HSE06 hybrid DFT run on GaAl3N2As2 (Cm), -1.5% biaxial strain in the (010) plane finished: calculated min. direct gap = 0.888 eV
M06-SX run on Cd2Mg4Se3S3 (P1) finished: calculated min. direct gap = 3.230 eV
HSE06 hybrid DFT run on PbMgSe2 (Pmmn) finished: calculated min. direct gap = 1.898 eV
r2SCANh run on AgAuGa2Se4 (I-4), uniaxial strain ∥ [100]: +1.5% finished: calculated min. direct gap = 0.756 eV
HSE06 hybrid DFT run on ordered Cs0.5K0.5CuC2 (P4/mmm) finished: calculated min. direct gap = 3.095 eV
HSE06 hybrid DFT run on InAl5P2As4 (P3m1), pressurized to 1 GPa finished: calculated min. direct gap = 1.998 eV, hole eff. mass (directional harmonic avg.) = 0.310 m_0
DFT-LDA run on monoclinic ScOF (P21/c), (001) biaxial strain, ε = +2% finished: calculated min. direct gap = 4.350 eV
HSE06 hybrid DFT run on Zn2HgSe2Te (Cm) finished: calculated min. direct gap = 1.183 eV
HSE06 hybrid DFT run on Cd3CaO4 (Cmmm) finished: calculated min. direct gap = 1.556 eV
B1WC run on BaBiCuS3 (Cmcm) finished: calculated min. direct gap = 2.554 eV
HSE03 run on La2Hf2O5Se2 (I4/mmm), under biaxial strain of +1.5% in the (001) plane, other dimensions fixed finished: calculated min. direct gap = 2.780 eV
EV93 run on C6H22Br4N2Sn (P-1), pressurized to 1 GPa finished: calculated min. direct gap = 4.401 eV
r2SCAN meta-GGA run on ScB6As7 (R3), with the lattice vectors of AlB6As7 finished: calculated min. direct gap = 1.805 eV
GW (G₀W₀@HSE06) run on N (Cmcm), at 1.5 GPa finished: calculated min. direct gap = 13.44 eV; vs experimental value: N2 (Pa-3): optical gap 8.5 eV (film, 6 K, VUV absorption)
HSE06 hybrid DFT run on AlNbO4 (P21212), (100) biaxial strain, ε = -1% finished: calculated min. direct gap = 4.099 eV
HSE06 hybrid DFT run on CuMgAlSe3 (Cm) finished: calculated min. direct gap = 1.947 eV